LaY3Se4 [Pm-3m, No. 221] by r²SCAN → bulk modulus 82 GPa
SnGeSTe [R3m, No. 160] by PET-OMAD-S (machine-learned potential) → bulk modulus 41 GPa
CsKBa4As2Br4 [Imm2, No. 44] by PET-OMat-S (machine-learned potential) → bulk modulus 20 GPa
Cd2Hg2TeSe3 [P3m1, No. 156] by MACE-MPA-0 (machine-learned potential) → bulk modulus 37 GPa
CoIr [P4/nmm] by SevenNet-l3i5 (machine-learned potential) → bulk modulus 212 GPa
ordered Si0.5Ge2.5N4 [I-4, No. 82] by GGA-PBE → bulk modulus 193 GPa
TiNiSi4 [R-3m, No. 166] by SevenNet-l3i5 (machine-learned potential) → bulk modulus 114 GPa
PtPdSi2 [P21/m] by PET-OMat-S (machine-learned potential) → bulk modulus 157 GPa
ZB indium phosphide by MACE-MPA-0 (machine-learned potential) → bulk modulus 69 GPa [measured: bulk modulus = 71 GPa (from measured elastic constants)]
ordered Mg0.5Cd0.5Cl2 [C2/m, No. 12] by MACE-MPA-0+D3(BJ) (machine-learned potential) → bulk modulus 25 GPa
Th4O4SeS3 [I4mm, No. 107] by GGA-PBEsol → bulk modulus 142 GPa
MgCd2ZnS3O [Pm] by MACE-MPA-0 (machine-learned potential) → bulk modulus 48 GPa
Cd2Zn3S3Se2 [R3m, No. 160] by GGA-PBEsol → bulk modulus 65 GPa
LaSi2NbO8 [I-4m2, No. 119] by SevenNet-0 (machine-learned potential) → bulk modulus 170 GPa
ZnCd3Cl6Br2 [P3m1, No. 156] by PET-MAD-S 1.6+D3(BJ) (machine-learned potential) → bulk modulus 24 GPa
Sr4Pt3AuAs4 [P63/mmc, No. 194] by MACE-MPA-0 (machine-learned potential) → bulk modulus 71 GPa
TiTa3NbC5 [Imm2] by PET-OMat-S (machine-learned potential) → bulk modulus 299 GPa
Ba2HgBi2 [Ibam, No. 72] by MACE-MPA-0 (machine-learned potential) → bulk modulus 23 GPa
Na4MoWO8 [F-43m] by PET-MAD-S 1.6 (machine-learned potential) → bulk modulus 58 GPa
Zn3CdSe2STe [Pmm2, No. 25] by Stillinger-Weber (force field) → bulk modulus 72 GPa
B1 niobium carbide by GGA-PBEsol → bulk modulus 322 GPa [measured: bulk modulus = 281 GPa (powder, synchrotron X-ray diffraction in a diamond anvil cell to 38 GPa)]
AlInGa2Zn2O8 [C2/m, No. 12] by PBE+U → bulk modulus 160 GPa
ordered Ta0.5Nb0.5Cl4 [C2, No. 5] by DFT-LDA → bulk modulus 25 GPa
CdZn6O7 [C2/m, No. 12] by MACE-MPA-0 (machine-learned potential) → bulk modulus 160 GPa
W3VO8 [Cm] by PET-OMat-S (machine-learned potential) (remark: doubtful: it relaxed to a cell whose proportions differ from the given one's by over 8%) → bulk modulus 153 GPa
SnGeSi10 [Pm] by PET-MAD-S 1.6 (machine-learned potential) → bulk modulus 81 GPa
ordered NbW0.5Mo0.5 [Cmmm, No. 65] by PET-MAD-S 1.6 (machine-learned potential) → bulk modulus 159 GPa
zinc-blende Si0.5Ge0.5 by PET-OMAD-S (machine-learned potential) → bulk modulus 77 GPa
Sc3InGaN5 [Cm, No. 8] by PET-OMAD-S (machine-learned potential) → bulk modulus 197 GPa
Lu2TaNbO8 [P2, No. 3] by SevenNet-0 (machine-learned potential) (remark: doubtful: it relaxed to a cell whose proportions differ from the given one's by over 8%) → bulk modulus 115 GPa
L10 PdNi by GGA-PBEsol → bulk modulus 209 GPa
ScBS3 [I-4m2, No. 119] by MACE-MPA-0 (machine-learned potential) → bulk modulus 92 GPa